tetragonal ordered Ge<sub>0.25</sub>Si<sub>0.75</sub> (P-4m2, no. 115), +3% equibiaxial strain in (100) | GFN1-xTB (tight binding) (remark: without LO-TO splitting) | highest zone-center phonon frequency: 413 cm-1; vs experiment: Ge0.25Si0.75 (diamond-type random alloy, Fd-3m): highest zone-centre phonon = 502 cm⁻¹ (film, 300 K, Raman scattering)
HfTiS4 (P-3m1), +1.2% uniaxial strain along [0001] | r2SCAN+rVV10 (remark: without LO-TO splitting) | highest zone-center phonon frequency: 367 cm-1
orthorhombic ordered Ge<sub>0.875</sub>Si<sub>0.125</sub> (Pmm2, no. 25), +3% equibiaxial strain in (100) | LDA (remark: without LO-TO splitting) | highest zone-center phonon frequency: 365 cm-1
Al2PSb (R-3m) | PBEsol (remark: without LO-TO splitting) | highest zone-center phonon frequency: 309 cm-1
GaS, sheet | PBE (remark: without LO-TO splitting) | highest zone-center phonon frequency: 348 cm-1
tetragonal PbTiO3 (P4mm), +2% biaxial strain in the (001) plane, other dimensions held | PBEsol (remark: without LO-TO splitting) | highest zone-center phonon frequency: 664 cm-1; vs experiment: unstrained PbTiO3 (tetragonal perovskite, P4mm): highest zone-centre phonon = 626.8 cm⁻¹ (ceramic, 300 K, unpolarised Raman)
B2 cesium hydride | PET-MAD-S 1.6 (machine-learned potential) (remark: without LO-TO splitting) | highest zone-center phonon frequency: 426 cm-1
tetragonal NiAg<sub>3</sub> (P4/mmm, no. 123), ε = -1.5% along [110], all other strain components zero | MACE-MPA-0 (machine-learned potential) (remark: without LO-TO splitting) | highest zone-center phonon frequency: 185 cm-1
orthorhombic Ni<sub>5</sub>AgSn<sub>2</sub> (Amm2, no. 38) | PET-OMat-S (machine-learned potential) (remark: without LO-TO splitting) | highest zone-center phonon frequency: 242 cm-1
trigonal Al<sub>3</sub>P<sub>2</sub>As (P3m1, no. 156) | PBE (remark: without LO-TO splitting) | highest zone-center phonon frequency: 427 cm-1
cubic BiTiO<sub>3</sub> (Pm-3m, no. 221) | PET-OMat-S (machine-learned potential) (remark: without LO-TO splitting) | highest zone-center phonon frequency: 485 cm-1
trigonal VNbN<sub>2</sub> (P-3m1, no. 164) | LDA (remark: without LO-TO splitting) | highest zone-center phonon frequency: 623 cm-1
Al4Se3S (P3m1) | PBE+D3(BJ) (remark: without LO-TO splitting) | highest zone-center phonon frequency: 471 cm-1
orthorhombic Sr<sub>2</sub>BiNbO<sub>6</sub> (Pmm2, no. 25) | MACE-MPA-0 (machine-learned potential) (remark: without LO-TO splitting) | highest zone-center phonon frequency: 701 cm-1
R8 Si (R-3), -1% uniaxial strain along [0001] | SCC-DFTB (tight binding) (remark: without LO-TO splitting) | highest zone-center phonon frequency: 485 cm-1; vs experiment: unstrained Si (Fd-3m): highest zone-centre phonon = 523 cm⁻¹ (298 K, Raman scattering)
rhombohedral YIn<sub>2</sub>GaO<sub>6</sub> (R3, no. 146) | MACE-MPA-0+D3(BJ) (machine-learned potential) (remark: without LO-TO splitting) | highest zone-center phonon frequency: 602 cm-1
cubic tantalum monocarbide (F-43m, no. 216) | r2SCAN (remark: without LO-TO splitting) | highest zone-center phonon frequency: 629 cm-1
hexagonal ordered W<sub>0.75</sub>Mo<sub>0.25</sub>S<sub>2</sub> (P-6m2, no. 187), ε = +1% along [1-100], all other strain components zero | GFN1-xTB (tight binding) (remark: without LO-TO splitting) | highest zone-center phonon frequency: 447 cm-1
rutile GeO2 (P42/mnm) | PBEsol (remark: without LO-TO splitting) | highest zone-center phonon frequency: 828 cm-1; vs experiment: highest zone-centre phonon = 870 cm⁻¹ (rutile, single crystal, B2g, Raman)
2H-silicon carbide (P6<sub>3</sub>mc, no. 186), -1% uniaxial deformation along [11-20] | SevenNet-l3i5 (machine-learned potential) (remark: without LO-TO splitting) | highest zone-center phonon frequency: 790 cm-1; vs experiment: unstrained SiC (3-layer polytype, F-43m): highest zone-centre phonon = 795 cm⁻¹ (Raman)
trigonal ordered Si<sub>0.5</sub>Ge<sub>0.25</sub>Sn<sub>0.25</sub> (P3m1, no. 156), -1.5% uniaxial deformation along [1-100] | PBEsol (remark: without LO-TO splitting) | highest zone-center phonon frequency: 439 cm-1
In3Ga2AlSb6 (P3m1) | PET-OMat-S (machine-learned potential) (remark: without LO-TO splitting) | highest zone-center phonon frequency: 293 cm-1
SnPdS2 (Imma) | SevenNet-0 (machine-learned potential) (remark: without LO-TO splitting) | highest zone-center phonon frequency: 332 cm-1
hcp Cd (P63/mmc) | PBEsol (remark: without LO-TO splitting) | highest zone-center phonon frequency: 97 cm-1
layered lithium cobaltate (R-3m, no. 166) | LDA (remark: without LO-TO splitting) | highest zone-center phonon frequency: 604 cm-1; vs experiment: highest zone-centre phonon = 595 cm⁻¹ (rhombohedral layered, Raman spectroscopy)
tetragonal Sr<sub>3</sub>Zr<sub>2</sub>S<sub>4</sub>Te<sub>3</sub> (I4mm, no. 107) | MACE-MPA-0 (machine-learned potential) (remark: without LO-TO splitting) | highest zone-center phonon frequency: 396 cm-1
monoclinic Ge<sub>2</sub>SiN<sub>4</sub> (Cc, no. 9), -1% uniaxial deformation along [010] | PBEsol (remark: without LO-TO splitting) | highest zone-center phonon frequency: 891 cm-1
tetragonal cuprous iodide (P4/nmm, no. 129), +2% uniaxial deformation along [110] | PBE+D3(BJ) (remark: without LO-TO splitting) | highest zone-center phonon frequency: 159 cm-1; vs experiment: unstrained CuI (F-43m): highest zone-centre phonon = 133 cm⁻¹ (single crystal, 80 K, Raman)
tetragonal Pt<sub>2</sub>AgZn (P4/mmm, no. 123) | PBE (remark: without LO-TO splitting) | highest zone-center phonon frequency: 206 cm-1
L12 LuAl<sub>3</sub>, +2% equibiaxial strain in (001) | PET-OMAD-S (machine-learned potential) (remark: without LO-TO splitting) | highest zone-center phonon frequency: 249 cm-1
In2BAlN4 (Pm) | PET-OMat-S (machine-learned potential) (remark: without LO-TO splitting) | highest zone-center phonon frequency: 984 cm-1
orthorhombic HgZn<sub>2</sub>Se<sub>3</sub> (Immm, no. 71) | PBE+D3 (remark: without LO-TO splitting) | highest zone-center phonon frequency: 186 cm-1